Simulation summary

DFT-LDA run on TiSi2O6 [C2] (remark: doubtful: it includes the strain energy of another functional's geometry) finished: E_f = -3.18 eV/atom
DFT (PBE) run on cubic perovskite LaAlO3, +0.8% biaxial strain parallel to (001) finished: conduction-band effective mass = 0.56 m₀
DFT (PBE) run on wurtzite GaN [P63mc], at 3 GPa (remark: without LO-TO splitting) finished: highest optical phonon frequency at Γ = 668 1/cm; vs measured: GaN (P63mc) at ambient pressure: highest zone-centre phonon 692 cm⁻¹ (300 K, inelastic x-ray scattering)
DFT-LDA run on ordered Sc0.5Ga0.5N [C2/m], +1% biaxial strain parallel to (001) finished: E(ε) − E(0) = 2.575 meV/atom, average in-plane stress (tensile positive) = 3.949 GPa
optB88-vdW run on SiO2 [P6222], +2% uniaxial strain along [11-20] finished: computed energy gap = 6.11 eV; vs measured: unstrained SiO2 (phase not stated): band gap 9.0 eV (300 K)
DFT (PBEsol) run on Li4OS [P-43m] finished: volume = 17.0 A^3/atom
WC run on WRe3O12 [Pm], in the WMo3O12 lattice (remark: doubtful) finished: N(E) within ~0.4 eV of EF = 0.338 states/eV per atom
PBE+D3(BJ) run on AuCuSn8 [C222] (remark: doubtful) finished: N(E) within ~0.2 eV of EF = 0.455 states/eV per atom
PET-OMat-S (machine-learned potential) run on InNbO4 [P2_1/c] finished: volume = 11.8 A^3/atom; vs measured: InNbO4 (P2/c): volume 11.96 Å³/atom (diffraction)
DFT (PBE) run on CrTaO4 [Cmcm] finished: computed energy gap = 1.27 eV; vs measured: CrTaO4 (alloy, P42/mnm): band gap 2.82 eV (UV-vis diffuse reflectance)
DFT-LDA run on GeTiO3 [Amm2] finished: E_f = -2.49 eV/atom
SevenNet-l3i5 (machine-learned potential) run on BC8 Ge finished: volume = 22.0 A^3/atom; vs measured: Ge (Fd-3m): volume 22.64 Å³/atom (298 K, diffraction)